Computed values

According to r2SCAN, interstitial N in SrLaNi8B2 (space group P6/mmm) has an interstitial nitrogen binding energy of 0.17 eV, an excess volume of the cell with one added N atom over the pristine cell of 8.5 Å^3 and a net spin moment change of the simulation cell after inserting one nitrogen atom of 0.00 Bohr magnetons. According to HSE06, rubidium tungsten oxide (Rb2W2O7) (space group P2_1/c, #14) has a volume per atom of 15.8 Å^3/atom. At the r2SCAN+U level, YTiNbO6 (space group Pna21) shows a formation energy of -3.47 eV/atom. According to r2SCAN+rVV10, WBiBaKO6 (space group F-43m, #216) has a me* of 1.08 m₀. According to PBEsol, the (10-1) surface plane of copper zirconium telluride (Cu2ZrTe3) (space group C2/m, #12) has an E_vac − EF of 4.29 eV. At the a hybrid's calculation of manganese's light (HSE06 ΔSCF on r2SCAN+U's structure, scaled to measurement) level, MgGeO3 ilmenite shows a Mn²⁺ emission energy of 1.818 eV. According to r2SCAN+rVV10, Sc7AsS5 (space group Cmcm, #63) has a K0 of 104 GPa. At the r2SCAN level, the Fe-Ni compound Fe5Ni (space group Cmmm, #65) shows a crystal density of 8.05 g/cm³, an E_compound − E_competing phases of 8 meV atom⁻¹, an E_coh of 4.71 eV/atom and a density of states at the Fermi level of 0.52 per eV per atom. According to r2SCAN, K2Mn2C12O12·2H2O (space group P2_1/c, #14) has a volume per atom of 11.2 Å^3/atom. According to r2SCAN+rVV10, the (01-12) surface plane of Cs6OBr4 (space group R-3c, #167) has a surface energy σ of 0.26 J/m². According to r2SCAN, CdSiN2 (space group Pna2_1, #33) has a volume per atom of 11.8 Å^3/atom. At the r2SCAN+rVV10 level, La3TiO (space group Pm-3m) shows a modulus of rigidity (G) of 33 GPa and an E of 84 GPa.